First-principles data

As measured, BN (hexagonal (h-BN), P63/mmc) has a smallest direct gap of 6.4 eV (film, 300 K, photocurrent spectroscopy). With GW (G₀W₀@PBE), we obtain for w-boron nitride (under uniaxial strain of +1% in the [0001] direction) a calculated lowest direct band-gap energy E<sub>dir</sub> of 10.28 eV.
Calculations on hexagonal trilithium bismuthide in P6<sub>3</sub>/mmc, hexagonal (under uniaxial strain of -0.8% in the [0001] direction) with PBE0 yield a calculated lowest direct band-gap energy E<sub>dir</sub> of 2.138 eV.
With HSE03, we obtain for rhombohedral tristrontium tungstate in R-3, rhombohedral (using the Ca<sub>3</sub>WO<sub>6</sub> cell parameters) a calculated lowest direct band-gap energy E<sub>dir</sub> of 4.567 eV.
In the lab, unstrained ZnS (4H, P63mc) shows a band gap of 3.85 eV. With GGA-PBEsol, we obtain for 4H-zinc(II) sulfide (ε<sub>biax</sub> = +1.6% in the (0001) plane) a calculated lowest direct band-gap energy E<sub>dir</sub> of 1.991 eV.
Calculations on tetragonal ZnCdTe<sub>2</sub> in P-4m2, tetragonal with PBE0 yield a calculated lowest direct band-gap energy E<sub>dir</sub> of 2.622 eV.
Calculations on trigonal MoSSe in P-3m1, trigonal with GW (G₀W₀@PBE) yield a calculated lowest direct band-gap energy E<sub>dir</sub> of 2.018 eV.
With HSE, we obtain for a 2D sheet of Hf<sub>2</sub>Zr<sub>2</sub>S<sub>3</sub>Se<sub>5</sub> a calculated lowest direct band-gap energy E<sub>dir</sub> of 1.286 eV.
With GGA-PBE, we obtain for a 2D sheet of Hf<sub>3</sub>ZrSe<sub>8</sub> (uniaxial strain of +6% parallel to the shortest primitive vector) a calculated lowest direct band-gap energy E<sub>dir</sub> of 0.625 eV.
Measurements on unstrained BaTiO3 (P4mm) find a smallest direct gap of 3.05 eV (298 K, optical absorption). With PBE0, we obtain for rhombohedral BaTiO3 in R3m (+2% biaxial strain in the (0001) plane) a calculated lowest direct band-gap energy E<sub>dir</sub> of 5.399 eV.
With r2SCAN+D4, we obtain for rhombohedral Mg<sub>4</sub>Zn<sub>3</sub>O<sub>7</sub> in R-3m, rhombohedral (ε<sub>biax</sub> = +1.2% in the (0001) plane) a calculated lowest direct band-gap energy E<sub>dir</sub> of 2.637 eV.
With GGA-PBE, we obtain for MgScGaSnN4 in Pm (+2.4% biaxial strain in the (100) plane) a calculated lowest direct band-gap energy E<sub>dir</sub> of 1.033 eV.
With PBE0@PBE, we obtain for trigonal HgZn<sub>3</sub>S<sub>4</sub> in P3m1, trigonal (ε<sub>biax</sub> = -2% in the (10-10) plane) a calculated lowest direct band-gap energy E<sub>dir</sub> of 2.720 eV.
Calculations on Sn9Si3O16 in C222 (+1.5% biaxial strain in the (001) plane) with GGA-PBEsol yield a calculated lowest direct band-gap energy E<sub>dir</sub> of 1.369 eV.
Calculations on matlockite-type SrFCl in P4/nmm with LDA (VWN) yield a calculated lowest direct band-gap energy E<sub>dir</sub> of 5.590 eV.
With HSEsol, we obtain for monoclinic SnGe<sub>2</sub>Se<sub>3</sub> in Cm, monoclinic a calculated lowest direct band-gap energy E<sub>dir</sub> of 0.406 eV.
Calculations on tetragonal MgZn<sub>5</sub>O<sub>6</sub> in P-4m2, tetragonal (under uniaxial strain of -1.5% in the [100] direction) with PBE0@PBE yield a calculated lowest direct band-gap energy E<sub>dir</sub> of 3.360 eV.